Calculated properties

With LDA, we obtain for triclinic C3H6N10Te3 (P1) (pressurized to 2 GPa) a density of states within about 0.4 eV of the Fermi level of 0.143 states/eV per atom.
Calculations on orthorhombic RuCoNiCu2Al5 (Amm2) (-3.6% uniaxial deformation along [001]) with PBEsol yield a longest distance from Co to its first shell of neighbours of 3.042 Å and a mean transverse strain of 1.083 %.
Calculations on Zr3ZnP (Cmcm) with PET-MAD-S 1.6 (machine-learned potential) (remark: doubtful: it relaxed to a cell whose proportions differ from the given one's by over 8%) yield a volume of 20.0 Å³/atom.
With PET-OMAD-S+D3(BJ) (machine-learned potential), we obtain for tetragonal CsCdCl2Br (P4/mmm) a bulk modulus of 36 GPa.
With r²SCAN+D3(BJ), we obtain for rhombohedral C5As4 (R3c) a hole mass (harmonic mean over directions) of 1.033 m_e.
Calculations on trigonal Mo2Ta2S5Se3 (P3m1) (pressurized to 3 GPa) with r²SCAN+D3(BJ) yield a lattice constant a of 3.305 Å, a lattice constant c of 23.34 Å, a density of 7.152 g/cm³, a mean distance to the nearest neighbour of 2.459 Å and a mean distance from the Mo site to its 6 nearest neighbours of 2.477 Å.
With PET-OMat-S (machine-learned potential), we obtain for monoclinic Na4NiO4 (C2/m) a volume of 13.7 Å³/atom.
With PET-OMat-S (machine-learned potential), we obtain for Mg3YLu2Co2Au (Amm2) (remark: without LO-TO splitting) a highest zone-center phonon frequency of 290 cm-1.
With BEEF-vdW, we obtain for tetragonal TiNi4Sn3 (I4/mmm) a formation energy of -0.21 eV/atom.
Calculations on monoclinic Ti4Ga2S (C2/m) (in the Zr4Ga2S lattice) with r2SCAN yield a density of states within about 0.2 eV of the Fermi level of 0.950 states/eV per atom.
With HSE06, we obtain for TiMoIrO9 (P4mm) (remark: doubtful: the cell isn't fully relaxed) a formation energy of -1.24 eV/atom.
Calculations on tetragonal Sr2Ca2Bi2Se (I4/mmm) (pressurized to 1 GPa) with OFR2 yield a median energy of the optical transitions of 2.882 eV.
With MACE-MPA-0 (machine-learned potential), we obtain for Mg2TiO4 (Imma) a formation energy of -3.00 eV/atom. Experiment gives Mg2TiO4 (alloy, Fd-3m) a formation enthalpy of -2163 kJ/mol (298 K, quoted from thermochemical tables).
Calculations on Ni5PbSi (P4/mmm) with HSE06 yield a density of states within about 0.2 eV of the Fermi level of 0.136 states/eV per atom.
Calculations on monoclinic Ag7Cu (C2/m) with vdW-DF3-opt2 (remark: doubtful: it includes the strain energy of another functional's geometry) yield a formation energy of 0.04 eV/atom.
Calculations on WO3 (Pbcn) with PBEsol0 yield a calculated band gap of 3.51 eV. Experimentally, WO3 (P21/c) has a band gap of 2.62 eV.
With PBEsol+DMFT, we obtain for K2NiCl5 (I4mm) (on the lattice of Rb2NiCl5) a largest lasting moment of a d shell in the paramagnet of 1.033 μB and a largest instantaneous moment of a d shell of 1.391 μB.
With LDA (VWN), we obtain for tetragonal Fe2ZrSi2 (I4/mmm) a density of states within about 0.2 eV of the Fermi level of 0.801 states/eV per atom.
Calculations on Na3CrBr6 (P-31c) with PBE0 yield a calculated band gap of 4.01 eV.
With PET-OMat-S (machine-learned potential), we obtain for rhombohedral Pb3Zn2Te5 (R-3m) a volume of 30.7 Å³/atom.
With r2SCAN, we obtain for orthorhombic Ti3VO8 (Immm) ((100) plane strained biaxially by +1.5%) a lattice constant a of 5.859 Å, a lattice constant b of 6.540 Å, a lattice constant c of 6.572 Å, a density of 4.254 g/cm³, a mean distance to the nearest neighbour of 1.944 Å and a shortest distance from O to its first shell of neighbours of 1.933 Å.
Calculations on hexagonal BaMgGa4 (P6/mmm) with vdW-DF-cx yield a density of states within about 0.2 eV of the Fermi level of 0.479 states/eV per atom.
Calculations on tetragonal PtPdCuGa (P4mm) with PBEsol yield an elastic constant C13 of 174.9 GPa, an elastic constant C33 of 221.8 GPa, an elastic constant C44 of 85.17 GPa, a Poisson's ratio (Hill average) of 0.358, a longitudinal speed of sound in a polycrystal of 4.584 km/s and a transverse speed of sound in a polycrystal of 2.157 km/s.
With v2-sregTM, we obtain for Co2Pt2Ni7 (C2/m) a density of states within about 0.4 eV of the Fermi level of 1.159 states/eV per atom, a spin polarisation near the Fermi level of -60.65 % and a largest spin moment on one atom of 1.817 μB.
With LDA (VWN), we obtain for orthorhombic Mn3Al2Si (Cmmm) (in the Mn3Al2Ge lattice) a density of states within about 0.2 eV of the Fermi level of 0.610 states/eV per atom, a spin polarisation near the Fermi level of -39.15 % and a largest spin moment on one atom of 2.076 μB.
With PET-OMat-S (machine-learned potential), we obtain for trigonal CoPtRu2Si5 (P3m1) a lowest optical phonon at the zone centre (negative if imaginary) of 68.44 cm⁻¹.
Calculations on Zn2TiSe4 (I-42m) with SevenNet-0 (machine-learned potential) (remark: without LO-TO splitting) yield a highest zone-center phonon frequency of 309 cm-1.
Calculations on rhombohedral Ta2Nb2VC5 (R3m) with MACE-MPA-0 (machine-learned potential) yield a bulk modulus of 333 GPa.
Calculations on hexagonal MgHfTe2 (P6_3/mmc) with PET-OMat-S (machine-learned potential) (remark: without LO-TO splitting) yield a highest zone-center phonon frequency of 243 cm-1.
Calculations on tetragonal NdCuIn3 (I4mm) with PBEsol yield a spin polarisation near the Fermi level of 75.90 % and a largest spin moment on one atom of 3.173 μB.
With r²SCAN+rVV10, we obtain for tetragonal Ba6Bi3S2 (I4/mmm) a volume of 43.7 Å³/atom.
Calculations on monoclinic Zr2PtNi (P2_1/m) with v2-sregTM yield a density of states within about 0.2 eV of the Fermi level of 0.585 states/eV per atom.